Q: What does DFT (PBEsol) give for VMo2S4 (C2/m) (+1.2% uniaxial deformation along [001])?
A: The average volume per atom is 15 Å³/atom.
Measurements on unstrained VMo2S4 (C2/m) find a volume of 16.03 Å³/atom (diffraction).

Task: estimate the DFT (LDA) result for MnFe2Pt (I-4m2) (at the lattice parameters of MoFe2Pt) (remark: doubtful).
Answer: orbital magnetic moment μL of the most magnetic species 0.088 Bohr magnetons

Q: What does r²SCAN-L give for CaAgSe2 (P4/mmm)?
A: The enthalpy of formation is -1.1 eV atom⁻¹.

Task: estimate the PET-OMat-S (machine-learned potential) result for cubic cesium silver bismuth bromide ((001)-plane biaxial strain: +1.2%).
Answer: average volume per atom 38 Å³/atom